Task: estimate the hybrid DFT (HSE06) result for Ca₂Sn₂Zn (space group C2/m).
Answer: formation energy -0.6 eV/atom

Q: What does PET-OMat-S (machine-learned potential) give for beta-trisilicon tetranitride (uniaxially strained by -2.4% along [0001])?
A: The volume is 10 Å³/atom.
Measurements on unstrained Si3N4 (P63/m) find a volume of 10.39 Å³/atom (200 K, diffraction).

Q: What does PET-OMAD-S+D3(BJ) (machine-learned potential) give for C₂H₇N₃O₂ (space group P-1) (pressure: 3 GPa)?
A: The lowest optical phonon at the zone centre (negative if imaginary) is 80.64 cm⁻¹.

Task: estimate the DFT (r2SCAN) result for Cd₃MgSe₆Zn₂ (space group Cm) ((001) plane strained biaxially by -0.5%).
Answer: calculated smallest direct gap 1.469 eV

Q: What does SOGGA give for Cd₅LaSr₄ (space group P4/mmm)?
A: The formation energy is -0.3 eV/atom.

Task: estimate the hybrid DFT (HSE06) result for BH₅Hg (space group C2/c).
Answer: mean electron effective mass 0.37 m_e

Task: estimate the hybrid DFT (HSE06) result for antifluorite K2ReCl6 (space group Fm-3m) (+3% uniaxial strain along [001], other dimensions held) (remark: not the ground state).
Answer: net magnetic moment 0.3 μB/atom

Q: What does DFT (r2SCAN) give for Cr₂HfN₅Ti₂ (space group R3m) ((0001) plane strained biaxially by +2.4%)?
A: The net magnetic moment is 0.5 μB/atom.

Task: estimate the PBEsol+D3 result for Cd₂MgS₃ (space group P3m1).
Answer: mean electron effective mass 0.17 m_e

Task: estimate the AM05 result for Al4NP2Sb (space group Amm2) (Pm order with 62% unlike pairs).
Answer: calculated band gap 0.0 eV

Task: estimate the DFT (r2SCAN) result for K2ZnCl2Br2 (space group I4/mmm).
Answer: density 3.142 g/cm³, mean distance to the nearest neighbour 2.743 Å, lattice constant a 4.945 Å, lattice constant c 16.18 Å and mean distance from the Zn site to its 6 nearest neighbours 2.512 Å

Q: What does AM05 give for Cu₆InSn₂ (space group C2/m) (with the lattice vectors of Au₆InSn₂)?
A: The density of states within about 0.2 eV of the Fermi level is 0.407 states/eV per atom.

Q: What does rVV10 give for gray As (space group R-3m) (+4.5% uniaxial strain along [11-20], other dimensions held)?
A: The density of states within about 0.2 eV of the Fermi level is 0.116 states/eV per atom, the energy relative to the unstrained cell is 15.75 meV/atom and the uniaxial stress, positive in tension is 4.547 GPa.

Q: What does EAM (force field) give for AuCu₃Pd₆ (space group C2)?
A: The volume is 14 Å³/atom.

Q: What does MS1 give for AsAuO₂Ti₄ (space group P-6m2)?
A: The density of states within about 0.2 eV of the Fermi level is 0.435 states/eV per atom.

Q: What does DFT (PBEsol) give for Al₄LaO₉Sc (space group Cm) (remark: doubtful)?
A: The hole mass (harmonic mean over directions) is 3.547 m_e.

Q: What does TPSS give for Co₅Fe₃Pd₂ (space group P3m1) (remark: doubtful: it includes the strain energy of another functional's geometry)?
A: The formation energy is 0.1 eV/atom.

Q: What does DFT (r2SCAN) give for CGeSi₂ (space group Cm)?
A: The density of states within about 0.4 eV of the Fermi level is 0.086 states/eV per atom.

Task: estimate the HSE06+D3(BJ) result for manganous iodide (space group C2/m).
Answer: net magnetic moment 0.0 μB/atom

Task: estimate the rSCAN result for BrCs₂N₃ (space group P4/mbm) (remark: doubtful).
Answer: mean electron effective mass 0.70 m_e

Task: estimate the hybrid DFT (HSE06) result for KTe (space group Pbam).
Answer: calculated band gap 1.5 eV

Task: estimate the PET-OMAD-S (machine-learned potential) result for Mg2Hg2Zn3CuS8 (space group Pm).
Answer: formation energy -0.7 eV/atom

Task: estimate the PET-OMat-S (machine-learned potential) result for BaBiK (space group P-62m).
Answer: elastic constant C44 12.30 GPa, Poisson's ratio (Hill average) 0.256, longitudinal speed of sound in a polycrystal 2.618 km/s, transverse speed of sound in a polycrystal 1.499 km/s and elastic Debye temperature 140.4 K

Task: estimate the r2SCAN+rVV10 result for Ba₂NbO₆Ti (space group P4/mmm) (remark: doubtful: it includes the strain energy of another functional's geometry).
Answer: formation energy -3.3 eV/atom